First-principles data

W7Co4B7Te2 in Cm; r2SCAN+rVV10; net magnetization: 0.00 Bohr magnetons per atom
EuIrCu in Imma; PBEsol with Hubbard-I f levels; theoretical energy gap within Hubbard-I (either gapless or with a 4f level as a gap edge): 0.0 eV
Cs2Pb2Si2O7 in P-3m1; DFT (r2SCAN); formation energy from the elements: -2.32 eV per atom
Na2PtI6 in P-31m; hybrid DFT (HSE06); theoretical band gap: 1.46 eV
NSe2Cl3 in P-1; r2SCAN+D4; formation energy from the elements: -0.06 eV per atom
CuScTe2 in P3m1; DFT (r2SCAN); crystal density: 5.82 g cm⁻³; decomposition energy (negative if stable): 30 meV/atom; crystal binding energy relative to isolated atoms: 4.01 eV per atom
Hf3ZnN in Pm-3m; DFT-PBE; formation energy from the elements: -0.71 eV per atom
cubic perovskite RbPbF3 in Pm-3m; DFT (r2SCAN); formation energy from the elements: -2.64 eV per atom
zirconium trichloride (ZrCl3) in Cmcm; r2SCAN+D4; volume: 24.7 Å3/atom [measured: ZrCl3 (C2/m): volume = 40.84 Å³/atom (diffraction)]
KCu2F6 in Ima2; DFT (r2SCAN); crystal density: 3.58 g cm⁻³; crystal binding energy relative to isolated atoms: 3.64 eV per atom; D(EF): 0.124 per eV per atom
CuTaMoO6 in R3; DFT (r2SCAN); formation energy from the elements: -2.14 eV per atom
Co2GeSi2 in P3m1; DFT (r2SCAN); crystal density: 6.72 g cm⁻³; crystal binding energy relative to isolated atoms: 4.73 eV per atom; D(EF): 0.34 per eV per atom
Fr2PdBr4 in I4/mmm; r2SCAN+rVV10; formation energy from the elements: -1.32 eV per atom
HfCuGe in I4/mmm; DFT (r2SCAN); net magnetization: 0.00 Bohr magnetons per atom
NaH2AsO4 in Cc; r2SCAN+rVV10; theoretical band gap: 4.54 eV
Rb2ZrF6 in P-3m1; PBE0; formation energy from the elements: -3.56 eV per atom
LiLa2DyS5 in Cmc2_1; DFT-PBE; formation energy from the elements: -2.02 eV per atom
Ba2NiTiS4 in Fddd; DFT-PBE; theoretical band gap: 0.70 eV
K2ZnSiTe4 in C222; hybrid DFT (HSE06); theoretical minimum direct band gap: 1.43 eV
Ra2BiTaO6 in Fm-3m; r2SCAN, harmonic; minimum optical phonon frequency at q = 0 (r2SCAN, imaginary given as negative): -46 cm⁻¹; r2SCAN frequency of the highest-lying Γ phonon before the LO-TO correction: 782 cm⁻¹; lowest cell-doubling phonon frequency (r2SCAN, negative if imaginary): 39 cm⁻¹; max. imag. phonon freq. (r2SCAN, listed as negative, 0 if none): -46 cm⁻¹; r²SCAN maximum phonon frequency ω_max: 782 cm⁻¹; r2SCAN octahedral tilt mode frequency (negative if imaginary): -46 cm⁻¹
silica (SiO2) in I-43m; DFT (r2SCAN); shear modulus μ: 24 GPa; modulus of elasticity in tension: 51 GPa [measured: SiO2 (amorphous, fused quartz): Young's modulus = 73 GPa; SiO2 (amorphous, vitreous): shear modulus = 31 GPa (298 K)]
hexagonal magnesium diboride; DFT-PBE; bulk modulus: 148 GPa [measured: bulk modulus = 147.2 GPa]
Sr2IrNbO6 in P21/m; hybrid DFT (HSE06); theoretical band gap: 1.88 eV
CsMnHO in Ima2; DFT (r2SCAN); net magnetization: 0.00 Bohr magnetons per atom
Zr2ZnN in P6_3/mmc; r2SCAN+rVV10; volume: 16.1 Å3/atom
LuRuIrSn in F-43m; DFT (r2SCAN); crystal density: 14.15 g cm⁻³; decomposition energy (negative if stable): 46 meV/atom; crystal binding energy relative to isolated atoms: 5.87 eV per atom; D(EF): 0.09 per eV per atom
TaW3O8 in P3m1; DFT (r2SCAN); volume: 11.2 Å3/atom
LiTlO2 in Pna21; DFT-PBE; formation energy from the elements: -1.14 eV per atom
Ba2FeReO6 in P6_3mc, double counting: following, kelvin: 600; PBEsol+DMFT at 600 K; magnetic-ion share of the DMFT DOS at the gap edge where that share is smaller (0 if gapless or if a wide band sets the gap): 0.0 %
Li2Fe3RuO8 in Cc; hybrid DFT (HSE06); net magnetization: 0.00 Bohr magnetons per atom
Zn2NiF6 in P-31m; r2SCAN+rVV10; bulk modulus: 120 GPa
LiVO2 in P-1; r2SCAN+U; theoretical minimum direct band gap: 0.98 eV